First-principles data

Within PBEsol, La2 Sn1 Te1 in R-3m is found to have a crystallographic density D_x of 6.473 g/cc, a mean nearest-neighbour distance of 3.212 Å, a cell length a of 4.563 Å, a lattice parameter c of 22.37 Å and a mean Sn-site bond distance (CN = 6) of 3.197 Å.
Within r2SCAN, Bi1 Hf1 Ni1 in F-43m (under biaxial strain of +3% in the (110) plane) is found to have a crystallographic density D_x of 12.00 g/cc, a mean nearest-neighbour distance of 2.675 Å, a shortest center-to-vertex distance in the Ni coordination polyhedron of 2.674 Å, a d_max from Ni to its first coordination shell of 2.763 Å and a (110) out-of-plane strain of -2.991 %.
Hg2 Mg5 S6 Se1 in Imm2 was studied in HSE06, where its crystallographic density D_x equals 3.912 g/cc, its mean nearest-neighbour distance equals 2.487 Å, its cell length a equals 4.095 Å, its unit-cell parameter b equals 4.099 Å, its lattice parameter c equals 40.16 Å and its mean Mg-site bond distance (CN = 4) equals 2.472 Å.
Within PBEsol, As2 La1 Pd1 in R-3m is found to have a crystallographic density D_x of 7.936 g/cc, a mean nearest-neighbour distance of 2.722 Å, a cell length a of 4.299 Å, a lattice parameter c of 15.50 Å and a mean Pd-site bond distance (CN = 6) of 2.616 Å.
Within PBEsol, Mg3HfZr5N3 in Cm is found to have a crystallographic density D_x of 5.938 g/cc, a unit-cell parameter b of 9.739 Å, a lattice parameter β (conventional cell) of 103.9 °, a mean Zr–neighbor distance (3 nearest neighbors) of 2.247 Å and a mean Hf–neighbor distance (3 nearest neighbors) of 2.202 Å.
Within r2SCAN, N1 Si2 Sr6 in Fm-3m is found to have a crystallographic density D_x of 3.606 g/cc, a mean nearest-neighbour distance of 2.752 Å, a cell length a of 10.31 Å and an average distance from the Sr site to its first coordination shell of 2.496 Å.
As1 I1 O2 Pb1 in Cmcm was studied in r2SCAN, where its crystallographic density D_x equals 6.936 g/cc, its mean nearest-neighbour distance equals 2.351 Å, its cell length a equals 5.757 Å, its unit-cell parameter b equals 13.89 Å, its lattice parameter c equals 5.283 Å and its mean As–neighbor distance (4 nearest neighbors) equals 1.954 Å.
In the lab, ZnCl2 (I-42d) shows a density of 2.91 g/cm³ (α) and a = 5.398, c = 10.33 Å (powder, X-ray diffraction). Within r2SCAN, ZnCl2 in I-42d is found to have a crystallographic density D_x of 2.986 g/cc, a mean nearest-neighbour distance of 2.275 Å, a cell length a of 5.445 Å, a lattice parameter c of 10.23 Å and a mean Zn-site bond distance (CN = 4) of 2.275 Å.
InGa2AlSb3As in Amm2 was studied in r2SCAN, where its crystallographic density D_x equals 5.179 g/cc, its mean nearest-neighbour distance equals 2.591 Å, its cell length a equals 4.347 Å, its unit-cell parameter b equals 8.659 Å, its lattice parameter c equals 12.29 Å and its mean Sb–neighbor distance (4 nearest neighbors) equals 2.685 Å.
H8 Hf1 Zr3 in I4/mmm was studied in r2SCAN, where its crystallographic density D_x equals 7.078 g/cc, its mean nearest-neighbour distance equals 2.050 Å, its cell length a equals 4.959 Å, its lattice parameter c equals 8.783 Å, its mean Zr–neighbor distance (8 nearest neighbors) equals 2.078 Å and its mean Hf–neighbor distance (8 nearest neighbors) equals 2.040 Å.
Sn3GeO4 in R3 was studied in HSE06, where its crystallographic density D_x equals 5.913 g/cc, its mean nearest-neighbour distance equals 2.031 Å, its cell length a equals 7.258 Å, its lattice parameter c equals 9.099 Å, its mean Sn–neighbor distance (3 nearest neighbors) equals 2.156 Å and its mean Ge–neighbor distance (3 nearest neighbors) equals 1.923 Å.
Cs2 K2 Mg4 P3 Sb1 in I4mm was studied in HSE06, where its crystallographic density D_x equals 3.067 g/cc, its mean nearest-neighbour distance equals 2.952 Å, its cell length a equals 6.491 Å, its lattice parameter c equals 16.86 Å and its mean P-site bond distance (CN = 4) equals 2.655 Å.